First-principles data

## chalcopyrite CuBSe$_{2}$, +0.5% (001) biaxial strain
DFT (r2SCAN) results
cell volume per atom: 17.0 Å^3/atom

## chalcopyrite copper indium ditelluride, -2% uniaxial deformation along [100]
hybrid DFT (HSE06) results
cell volume per atom: 30.4 Å^3/atom
observed: unstrained CuInTe2 (I-42d): volume = 29.33 Å³/atom (diffraction)

## NiInSn in Ima2
PBEsol+DMFT results
largest persistent d-electron local moment in the paramagnet: 0.061 μ_B
instantaneous d-shell moment (maximum over sites): 0.972 μ_B
quasiparticle mass enhancement factor m*/m$_{b}$: 1.164

## NaPd3B in P6/mmm
mBEEF results
enthalpy of formation: -0.40 eV/atom

## MgCdZn$_{3}$O$_{5}$ in Imm2, orthorhombic
PBEsol0 results
calculated band gap: 2.84 eV

## Hf3MoAl2 in P-3m1
DFT-PBEsol results
frequency of the lowest Γ-point optical mode (negative values denote imaginary frequencies): 89.63 cm-1

## LiSc$_{2}$AuO$_{2}$Te$_{2}$ in P$\bar{4}$m2, tetragonal
hybrid DFT (HSE06) results
calculated direct band gap: 1.081 eV

## InGa$_{5}$PBi$_{5}$ in Pmm2, orthorhombic
DFT (r2SCAN) results
DOS within ~0.4 eV of E$_{F}$: 0.102 states/eV per atom

## Ge$_{3}$Si in Pmma, orthorhombic
BLYP results
calculated band gap: 0.00 eV

## delafossite PdCoO2 in R-3m, +1.2% shear strain between [11-20] and [0001]
hybrid DFT (HSE06) results
calculated band gap: 0.00 eV
observed: unstrained PdCoO2 (delafossite, R-3m): band gap = 0 eV (metallic, no gap)

## Y2PdGa in P4/mmm
hybrid DFT (HSE06) results
calculated band gap: 0.00 eV

## Hf2Sn3S10 in P-3m1
optB86b-vdW results
remark: doubtful: it includes the strain energy of another functional's geometry
enthalpy of formation: -1.02 eV/atom